With PET-OMAD-S+D3(BJ) (machine-learned potential), we obtain for rhombohedral scandium aluminate (R32, no. 155) (-2% biaxial strain in the (0001) plane) a ΔE vs. the undeformed cell of 10.83 meV atom⁻¹ and a mean in-plane stress σ∥ (positive = tensile) of -9.036 GPa.
Calculations on TaGe2 (P6222) (-1.5% uniaxial strain along [0001]) with GGA-PBEsol yield a volume of 16 Å^3/atom. When unstrained TaGe2 (P6222) is measured, the volume is 15.79 Å³/atom (diffraction).
Calculations on tetragonal SnZrBa₂O₆ (P4/mmm, no. 123) with GGA-PBEsol yield an average electron effective mass of 0.38 m0.
Calculations on orthorhombic Nb₆W (Fmmm, no. 69) (-1.2% uniaxial strain along [100]) with MACE-MPA-0 (machine-learned potential) yield a ΔE vs. the undeformed cell of 1.727 meV atom⁻¹ and a longitudinal stress in uniaxial tension (+) or compression (−) of -2.561 GPa.
Calculations on rhombohedral GeSi₆C₇ (R3m, no. 160) with SevenNet-0+D3(BJ) (machine-learned potential) yield an E_f of -0.2 eV atom⁻¹.
With GGA-PBE, we obtain for tetragonal indium (I4/mmm, no. 139) a density of states within about 0.2 eV of the Fermi energy of 0.439 states/eV per atom and an average Fermi velocity of 15.32 10⁵ m/s.
Calculations on Ni2CuSn (F-43m) (at 1.5 GPa) with PBEsol+SOC yield a density of states within about 0.2 eV of the Fermi energy of 0.554 states/eV per atom and an average Fermi velocity of 6.152 10⁵ m/s.
Calculations on Fe4PbSi3 (R3) with GGA-PBEsol yield a density of 8.502 g/cc, a mean nearest-neighbor separation of 2.333 Å, a unit cell dimension a of 6.483 Å, a lattice constant c of 8.288 Å and a mean bond length between the Pb site and its 13 nearest neighbours of 2.738 Å.
With GGA-PBEsol, we obtain for monoclinic FeRbPBr (Cc, no. 9) (remark: doubtful) a volume of 26 Å^3/atom.
With GGA-PBE, we obtain for monoclinic Na₆STeCl₂ (C2, no. 5) an average electron effective mass of 0.31 m0.
Calculations on TlSe-type thallium indium ditelluride (+2% biaxial strain in the (110) plane, other dimensions held) with DFT-LDA (remark: doubtful: the gap is so narrow that the bands may be crossed or inverted) yield a computed Eg (direct) of 0.387 eV.
With mBJ, we obtain for cubic Ti₂SrSnO₆ (Fm3̄m, no. 225) a computed Eg of 1.8 eV.